crystal  space group  case  observed  theory  remark  result
MgZn3O4  P3m1  (11-20) surface, 6.5 Å film  -  DFT (PBEsol)  -  conduction band minimum below the vacuum level 4.12 eV
Hg2GeO4  Fddd  -  volume 14.35 Å³/atom (diffraction)  PET-OMAD-S+D3(BJ) (machine-learned potential)  -  V/N 14.0 Å³ per atom
Sc2MgZnAl2O8  Imm2  -  -  B3LYP  doubtful: it includes the strain energy of another functional's geometry  ScZnAlO4–ScMgAlO4 mixing energy (Imma endmembers as reference) -1.203 meV/atom
cuprite Cu2O  -  F substituting for O, 12.5% F  -  DFT (PBE)  -  a-axis lattice constant 4.353 angstrom; ⟨d⟩ from the doped site to its 4 NNs 2.044 angstrom; change in cell volume per atom 3.191 %
AlIn7Ga4As12  P1  -  -  DFT (PBE)  -  formation energy from the elements -0.27 eV/atom
ordered Ge0.25Si0.75  P2/m  -  -  DFT (PBE)  -  V/N 21.2 Å³ per atom
TiNiSi  F-43m  (110) surface, 9.9 Å film  -  r2SCAN meta-GGA  -  conduction band minimum below the vacuum level 4.10 eV
MgHg3ZnTe5  Imm2  -  -  DFT (PBE)  doubtful: it includes the strain energy of another functional's geometry  formation energy from the elements -0.33 eV/atom
ordered AlP0.75As0.25  Cm  -  -  DFT (PBEsol)  -  formation energy from the elements -0.53 eV/atom
RuNiSi4  -  (101) film, about 13 Å thick ({111} on the underlying cubic axes)  -  r2SCAN meta-GGA  -  calculated energy band gap 0.00 eV
ordered In0.25Ga0.75Sb  R3m  (11-20) face, 4.5 Å film  -  DFT (PBE)  -  surface energy per unit area 0.31 J/m²
Ge3C  P6_3mc  (11-20) face, 9.1 Å film  -  DFT (PBEsol)  -  ionisation energy 4.31 eV
Y4C4I3Br  -  two-dimensional structure  -  r2SCAN meta-GGA  -  D(E) averaged from about 0.4 eV below to about 0.4 eV above EF 0.238 states/eV per atom
SnSSe  P3m1  Al substituting for Sn (next to 6 S), 1 in 8  -  rev-vdW-DF2  -  substitution energy E_sub -0.77 eV
RhPb2  I4/mcm  (101) face, 8.9 Å film  -  DFT (PBEsol)  doubtful: it includes the strain energy of another functional's geometry  surface energy per unit area 0.74 J/m²
MoSeTe  P-3m1  two-dimensional structure, 1 layer  -  DFT (PBEsol)  -  calculated direct gap Eg,dir 1.337 eV
Li2ScBiS4  C2/m  -  -  DFT (PBEsol)  -  a-axis lattice constant 12.33 angstrom; lattice constant b 3.776 angstrom; lattice parameter c 6.675 angstrom; ρ 4.298 g/cm3; average nearest-neighbour interatomic distance 2.618 angstrom; lattice parameter β (conventional cell) 99.90 degrees
Cu2AlSn  P-6m2  -  -  DFT-LDA  doubtful  D(E) averaged from about 0.4 eV below to about 0.4 eV above EF 0.331 states/eV per atom
TaWS2Se2  P3m1  Nb substituting for Ta (next to 3 S and 3 Se), 1 in 6  -  optB88-vdW  -  D(E) averaged from about 0.4 eV below to about 0.4 eV above EF 0.350 states/eV per atom
LiInO2  I41/amd  (001) surface, 9.5 Å film  bulk LiInO2 (tetragonal, I41/amd): band gap 4.0 eV (powder, UV-vis diffuse reflectance)  HSE06@PBE  -  calculated energy band gap 2.42 eV
tetragonal Sr2NiMoO6  -  -  ordered moment 1.88 μB (for Ni, at 20 K, by neutron diffraction, on a powder)  rev-vdW-DF2  -  maximum spin magnetic moment on a single atom 1.542 Bohr magnetons
marcasite-type RuAs2  -  Se substituting for As, 1 in 16  -  DFT (PBEsol)  -  a-axis lattice constant 5.432 angstrom; lattice constant b 6.160 angstrom; lattice parameter c 2.983 angstrom; ⟨d⟩ from the doped site to its 4 NNs 2.479 angstrom; change in cell volume per atom 0.376 %
BiSbTe3  R3m  two-dimensional structure, 3 layers  -  PBE+D3  doubtful  ionisation energy 4.69 eV
TiCrSb2  P-3m1  (11-20) face, 8.1 Å film  -  DFT (PBEsol)  -  D(E) averaged from about 0.2 eV below to about 0.2 eV above EF 0.648 states/eV per atom; spin polarization near the Fermi level 6.82 %; maximum spin magnetic moment on a single atom 3.145 Bohr magnetons
α-GeSe  -  -  smallest direct gap 1.15 eV (single crystal, room-temperature absorption)  HSE06@PBE  -  calculated direct gap Eg,dir 1.339 eV
In2AlGaO6  R3  -  -  DFT (PBE)  -  bulk modulus B 178 GPa
AuCuSn2  P3m1  -  -  r2SCAN+D3(BJ)-ATM  -  D(E) averaged from about 0.4 eV below to about 0.4 eV above EF 0.308 states/eV per atom
Ge2BiSb3Te8  Cm  two-dimensional structure, 1 layer  -  rev-vdW-DF2  -  formation energy from the elements -0.07 eV/atom
zinc-blende AlAs  F-43m  (110) face, 14.2 Å film  -  DFT (PBE)  -  average nearest-neighbour interatomic distance 2.466 angstrom; film thickness t from the outermost nuclear positions 12.62 angstrom; minimum interatomic distance 2.444 angstrom
ordered W0.75Mo0.25S2  Pmm2  neutral vacant S site (site 1 of 4), 24-atom cell, from the pure elements  -  r2SCAN meta-GGA  doubtful: it includes the strain energy of another functional's geometry  defect formation enthalpy ΔHf 3.09 eV
InGa2Al3As4P2  P1  -  -  optB88-vdW  doubtful: it includes the strain energy of another functional's geometry  formation energy from the elements -0.47 eV/atom
PtSeTe  Cm  (010) face, 7.8 Å film  -  r2SCAN meta-GGA  -  D(E) averaged from about 0.2 eV below to about 0.2 eV above EF 0.512 states/eV per atom